Calculated properties

According to r²SCAN+U, FrMn2F6 (Imma) has a net magnetic moment μ of 1.00 μ_B/atom. At the DFT-r2SCAN level, Y2Ni7 (R-3m, #166) shows a net magnetic moment μ of 0.19 μ_B/atom. In the lab, it shows a net moment of 0.0622 μB/atom. At the DFT-r2SCAN level, Fr2AlF6 (Fm-3m, #225) shows a net magnetic moment μ of 0.00 μ_B/atom. At the r²SCAN+rVV10 level, Sr3GaBi (C2/m) shows a net magnetic moment μ of 0.00 μ_B/atom. According to DFT-r2SCAN, CaLa2Ru (C2/m, #12) has a net magnetic moment μ of 0.01 μ_B/atom. According to r²SCAN+rVV10, Ba12As5N2 (C2/m, #12) has a net magnetic moment μ of 0.00 μ_B/atom. According to DFT-r2SCAN, La4PdPt (P4/mcc, #124) has a net magnetic moment μ of 0.00 μ_B/atom. At the DFT-r2SCAN level, Na3Pa2NpN6 (C2/m, #12) shows a net magnetic moment μ of 0.00 μ_B/atom.